Formula	Symmetry	Case	Theory	Remark	Result	experimental value
tetragonal HfGeO4	I41/a	-	Boltzmann equation in r²SCAN	-	off-diagonal fraction κ_OD/κ_L at 300 K (BTE, r2SCAN) 3.00 %; anisotropy factor κ_lat(max)/κ_lat(min) at T = 300 K from the BTE with the r2SCAN meta-GGA 1.42; lattice thermal conductivity along the least conductive direction at 300 K (BTE, r2SCAN) 9.71 W/(m·K); r2SCAN Boltzmann-equation mean phonon linewidth relative to frequency at 300 K 1.08 %; isotropic average of the lattice thermal conductivity at 300 K at the r2SCAN level 12.4 W/(m·K)	-
Zr6ZnIn5	Cmmm	(132) surface	r2SCAN	-	work function Φ 4.2 eV	-
orthorhombic LaScO3	-	-	r2SCAN	-	calculated energy band gap 4.5 eV	band gap = 6.0 eV (onset of optical conductivity)
hexagonal Sc3IrAl3Si2 (11-21)	P-62m	-	r2SCAN	-	surface energy σ 1.6 J m⁻²	-
Hf3Se2	I4/mmm	-	vdW-DF-cx	-	volume 20 A^3/atom	-
monoclinic Sc4GeTe4	C2/m	-	r²SCAN+rVV10, at 300 K with vibrations	-	phonon-corrected volume V at 300 K from the r2SCAN meta-GGA 26.86 A^3/atom	-
rhombohedral InAlSb2	R3m	temperature: 300, grain: 20	Boltzmann equation in PET-MAD, on a structure that the potential relaxed and DFT didn't	-	proportion of lattice thermal conductivity due to interband phonon tunnelling at 300 K (Boltzmann transport, machine-learned interatomic potential) 0.43 %; four-phonon scattering rate normalized to the total rate for heat-carrying phonons at 300 K (BTE with MLP force constants) 19.8 %; phonon mean-free-path at a normalised accumulated thermal conductivity of 0.5 at 300 K (Peierls–Boltzmann equation, ML interatomic potential) 150.6 nm; aa component of the lattice thermal conductivity tensor at 300 K (phonon Boltzmann equation, ML interatomic potential) 15.25 W/(m·K); κ_L along b at 300 K (BTE, MLIP) 15.25 W/(m·K); lattice contribution to the c-axis thermal conductivity at 300 K from Boltzmann transport theory with a machine learning potential (MLP) 12.19 W/(m·K)	-
Mg3ZnSe4	P-43m	-	r2SCAN	-	κ_L along a at 300 K (BTE, r2SCAN) 16.23 W/(m·K); κ_ph(300 K) parallel to b from the Peierls–Boltzmann equation at the r²SCAN level 16.23 W/(m·K); r2SCAN BTE lattice thermal conductivity along c at 300 K 16.23 W/(m·K); MFP below which phonons contribute 50% of κ_lat at 300 K (r²SCAN, BTE) 133.8 nm; directionally averaged lattice thermal conductivity κ_l at 300 K for a monoisotopic composition (Peierls–Boltzmann equation, r2SCAN) 17.40 W/(m·K); τ_4ph⁻¹/τ_tot⁻¹ for heat-carrying modes (r2SCAN-BTE, T = 300 K) 14.8 %	-
trigonal LaHfSbO6	P312	-	HSE06	-	calculated energy band gap 5.2 eV	-
Ni3O(OH)4	Pnma	-	r²SCANh	the magnetic order is undecided	net magnetic moment μ 0.0 Bohr magnetons per atom	-
monoclinic CdZn2Te3	Cc	-	r²SCAN+rVV10	-	calculated energy band gap 1.5 eV	-
Sc3HfN4	Cmmm	-	Ziman's formula (on r²SCAN's electron-phonon coupling, with PBEsol's spin-orbit correction)	-	(1/ρ)(dρ/dT) of the phonon-limited resistivity at 300 K in r2SCAN with any SOC correction 0.525 % per K	-
trigonal InGeSe3	P-31m	-	full matrix elements in PBEsol, on HSE06's bands	-	full-matrix-element electron mobility 460 cm²/(V s)	-
Lu2C	R-3m	-	vdW-DF-cx	-	ΔE_f -0.4 eV atom⁻¹	-
Bi2PdO4	P4/ncc	-	r2SCAN	-	κ_L along a at 300 K (BTE, r2SCAN) 4.85 W/(m·K); κ_ph(300 K) parallel to b from the Peierls–Boltzmann equation at the r²SCAN level 4.85 W/(m·K); r2SCAN BTE lattice thermal conductivity along c at 300 K 5.66 W/(m·K); MFP below which phonons contribute 50% of κ_lat at 300 K (r²SCAN, BTE) 58.8 nm; directionally averaged lattice thermal conductivity κ_l at 300 K for a monoisotopic composition (Peierls–Boltzmann equation, r2SCAN) 5.14 W/(m·K); τ_4ph⁻¹/τ_tot⁻¹ for heat-carrying modes (r2SCAN-BTE, T = 300 K) 6.0 %	-
orthorhombic SmInS3	Pmc21	-	HSE06	4f levels left out	calculated minimum direct band gap 2.36 eV; calculated SOC-corrected band gap 2.21 eV	-
monoclinic Hg2Ge2AsP3	C2	-	r2SCAN	without scattering by electrons	κ_L along a at 300 K (BTE, r2SCAN) 1.89 W/(m·K); κ_ph(300 K) parallel to b from the Peierls–Boltzmann equation at the r²SCAN level 1.86 W/(m·K); r2SCAN BTE lattice thermal conductivity along c at 300 K 1.98 W/(m·K); directionally averaged lattice thermal conductivity κ_l at 300 K for a monoisotopic composition (Peierls–Boltzmann equation, r2SCAN) 1.89 W/(m·K); max. principal κ_L (300 K, BTE, r2SCAN) 2.00 W/(m·K)	-
orthorhombic MgSiN2	-	-	phonons at Γ and the response to a field (r²SCAN+rVV10)	-	static relative permittivity supplied to AMSET 8.3; effective polar optical phonon energy ħω_po 101 meV	-
Fe2GeO4	Fd-3m	temperature: 300	HSE06	without scattering by spins, k-mesh untested	κ_L along the highest-κ_L direction (BTE, HSE06, 300 K) 11.89 W/(m·K); directionally averaged lattice thermal conductivity κ_L of the isotopically pure crystal at 300 K from the HSE06 phonon BTE 11.61 W/(m·K); κ_L along a at 300 K (HSE06, BTE) 11.89 W/(m·K); BTE-calculated LTC along the b axis at 300 K using HSE06 11.89 W/(m·K); lattice thermal conductivity along the c axis at 300 K (BTE, HSE06) 10.77 W/(m·K)	-
rhombohedral La2Ni3Ga	R-3m	-	r2SCAN	-	volume 18 A^3/atom	-
trigonal MoTeSe	P-3m1	-	r²SCAN+rVV10	-	D_calc 7.13 g/cc; energy above the convex hull of competing phases 38 meV atom⁻¹; atomization energy per atom 4.23 eV atom⁻¹	-
orthorhombic Li5BiS4	Immm	-	BSE on r²SCAN	-	sulfur K-edge XANES linear dichroic signal 0.27 Mb; energy of the first S K-edge peak below the conduction band minimum (BSE) 0.3 eV	-
Mg3Se2S	Cmc21	-	HSE06	-	calculated energy band gap 3.9 eV	-
tetragonal Y4Pd3Al16 (110)	P4/mmm	-	PBEsol	-	surface energy σ 1.4 J m⁻²	-
double perovskite Ba2MnWO6	-	-	r2SCAN	-	net magnetic moment μ 0.0 Bohr magnetons per atom	-
tetragonal PbHo5Te4	I4/m	-	r²SCAN+rVV10	-	volume 29 A^3/atom	-
Zr4CuAl	I422	(321) surface	r2SCAN	-	surface energy σ 1.9 J m⁻²	-
La8Ir4Pd	I4/mcm	-	r²SCAN, with independent particles	-	k (film, λ = 193 nm) 1.90; n (film, λ = 193 nm) 0.96	-
tetragonal Hf2GaSb3	P-4m2	-	isotropic Eliashberg theory in r²SCAN	-	r2SCAN-based critical temperature within the isotropic Migdal–Eliashberg formalism 0.4 K	-
tetragonal NiCu2Zn	P4/mmm	-	fully quasi-harmonic phonons in HSE06 (with r²SCAN's k-mesh correction)	-	directionally averaged coefficient of linear thermal expansion at 300 K from HSE06 within the full quasiharmonic approximation 17.6 10⁻⁶/K	-
rhombohedral MnCo5Ga4 (10-14)	R-3m	-	r2SCAN	-	work function Φ 4.6 eV	-
triclinic Cd2CP2O6Cl2·5H2O (001)	P-1	-	r²SCAN+rVV10	-	IP 6.3 eV	-